Simulation summary

DFT-PBEsol gives Pd2AlGe (space group P21/c) a Debye characteristic temperature from elastic data of 331.6 K. DFT-HSE06 gives Zr2OsSi2 (space group C2/m) a Debye characteristic temperature from elastic data of 471.0 K. DFT-HSE06 predicts that Rb4ZrTiSb4 (space group I222) has a Debye characteristic temperature from elastic data of 126.6 K. DFT-PBEsol predicts that PdAuCu3 (space group C2/c) has a Debye characteristic temperature from elastic data of 289.3 K. DFT-PBEsol predicts that MnCo2Si (space group Fm-3m) (at the lattice parameters of MnRh2Si) has a Debye characteristic temperature from elastic data of 428.4 K. Measurements on unstrained MnCo2Si (Fm-3m) find a Debye temperature of 520 K (calorimetric, low-temperature specific heat). DFT-r2SCAN gives Sr2Pd2Ag (space group C2/c) a Debye characteristic temperature from elastic data of 203.0 K. DFT-r2SCAN predicts that Li6H2ClF3 (space group Cm) has a Debye characteristic temperature from elastic data of 520.3 K. DFT-r2SCAN predicts that RhAgRu6 (space group P2/m) has a Debye characteristic temperature from elastic data of 481.8 K. DFT-PBEsol gives UTi2 (space group Fd-3m) a Debye characteristic temperature from elastic data of 236.5 K. MACE-MPA-0 (machine-learned potential) predicts that Ga5N2P2As (space group Imm2) has a Debye characteristic temperature from elastic data of 369.4 K. DFT-PBEsol gives K2SiBr6 (space group I4/m) a Debye characteristic temperature from elastic data of 125.4 K. DFT-r2SCAN predicts that YCoAl2 (space group Cmcm) has a Debye characteristic temperature from elastic data of 418.1 K. DFT-r2SCAN gives Co2GaGe (space group Fm-3m) a Debye characteristic temperature from elastic data of 362.5 K. DFT-r2SCAN gives Li2HgSiSe4 (space group I-42m) a Debye characteristic temperature from elastic data of 212.7 K. DFT-r2SCAN gives SnSi4 (space group I41/amd) a Debye characteristic temperature from elastic data of 469.6 K. DFT (LDA) predicts that TiAg (space group P4/mmm) has a Debye characteristic temperature from elastic data of 309.4 K. N12 predicts that SrPbMgH6 (space group P3m1) has a Debye characteristic temperature from elastic data of 363.7 K. DFT-r2SCAN gives CaLaPt2Si4 (space group Amm2) a Debye characteristic temperature from elastic data of 334.1 K. DFT-PBEsol predicts that CsIn4I5 (space group R-3m) has a Debye characteristic temperature from elastic data of 110.3 K. DFT-r2SCAN gives Sc4WMn5 (space group P4/mmm) (remark: doubtful) a Debye characteristic temperature from elastic data of 336.2 K. DFT-PBEsol predicts that Li2ZnSiTe4 (space group I-4) has a Debye characteristic temperature from elastic data of 177.5 K. DFT-HSE06 gives LaTiNbO6 (space group P-31c) a Debye characteristic temperature from elastic data of 476.1 K. DFT-PBEsol predicts that BaNbP2 (space group R-3m) has a Debye characteristic temperature from elastic data of 362.2 K. PET-OMat-S (machine-learned potential) predicts that CrPtNi6 (space group P4/mmm) has a Debye characteristic temperature from elastic data of 417.9 K.